Compound	Space group	Case	Method	Remark	Result	experimental value
TlVGe2O6	C2/c	-	r²SCAN	-	largest on-site spin moment 1.850 μ_B	-
Th2MnN3	C2/m	-	HSE	-	largest on-site spin moment 3.166 μ_B	-
SrMn2As2	P-3m1	-0.8% biaxial strain in the (0001) plane	GGA-PBE	-	largest on-site spin moment 3.550 μ_B; strain energy per atom 1.334 meV/atom; mean in-plane stress (negative in compression) -0.861 GPa	SrMn2As2 (P-3m1): ordered moment 3.6 μB (for Mn, give or take 0.2, at 5 K, by neutron diffraction, on a single crystal)
SrGd2Pd6P6	Immm	-	PBE+U	-	largest on-site spin moment 6.900 μ_B	-
Fe2CoNi	Pmma	+3% biaxial strain in the (010) plane	GGA-PBEsol	-	largest on-site spin moment 2.585 μ_B; strain energy per atom 3.906 meV/atom; mean in-plane stress (negative in compression) 1.631 GPa	-
KCoV2O7	P2/c	-	PBE+U	-	largest on-site spin moment 0.000 μ_B	-
CuNiO4	-	2D sheet, +2% biaxial strain in its plane	PBE+U	-	largest on-site spin moment 0.507 μ_B	-
manganese selenide	R-3m	-	BLYP	-	largest on-site spin moment 4.287 μ_B	-
Nb3MoS8	P-6m2	-	PBE+D3(BJ)	-	largest on-site spin moment 0.002 μ_B	-
Li5MnCo4O10	C2/m	-	PBE+U	-	largest on-site spin moment 3.800 μ_B	-
Cr3Au9B5	Amm2	-	GGA-PBE	-	largest on-site spin moment 3.040 μ_B	-
nickel(II) sulfide	Fm-3m	+3% uniaxial strain along [111]	GGA-PBE	-	largest on-site spin moment 0.375 μ_B; strain energy per atom 3.221 meV/atom; uniaxial stress (tension positive) 2.645 GPa	unstrained NiS (B8, P63/mmc): ordered moment 1.5 μB (for Ni, 0 K)
Rb4NiV2O6	C2/m	-	PBE+U	-	largest on-site spin moment 1.760 μ_B	-
rhombohedral double perovskite Ba2LaIrO6	-	-	HSEsol	-	largest on-site spin moment 1.280 μ_B	-
manganese aluminum	Pm-3m	-	LDA	-	largest on-site spin moment 1.672 μ_B	MnAl (τ, P4/mmm): ordered moment 1.94 μB (for Mn)
defect chalcopyrite manganese thiogallate	-	-	PBEsol+U	-	largest on-site spin moment 4.466 μ_B	-
MnFeI4	-	2D sheet	PBEsol+U	not the ground state	largest on-site spin moment 4.554 μ_B	-
CrMnO3F2	Cmcm	-	PBE+U	-	largest on-site spin moment 4.600 μ_B	-
MgNi2Mn2O8	Cmce	-	PBE+U	-	largest on-site spin moment 1.860 μ_B	-
Ir2Mn4O9	P-3c1	-	r²SCAN	-	largest on-site spin moment 4.210 μ_B	-
iron platinum	Pm-3m	-	GGA-PBEsol	not the ground state	largest on-site spin moment 2.969 μ_B	FePt (CuAuI type, P4/mmm): ordered moment 2.8 μB (for Fe, 300 K, ordered, moment parallel to c, neutron diffraction)
LiGaV2O7	C2	-	r²SCAN	-	largest on-site spin moment 0.000 μ_B	-
Fe3Co3Si2	R3m	-1.5% biaxial strain in the (0001) plane	WC	-	largest on-site spin moment 2.647 μ_B	-
Li8MnO6	R-3	at 2.5 GPa	LAK	-	largest on-site spin moment 2.913 μ_B	-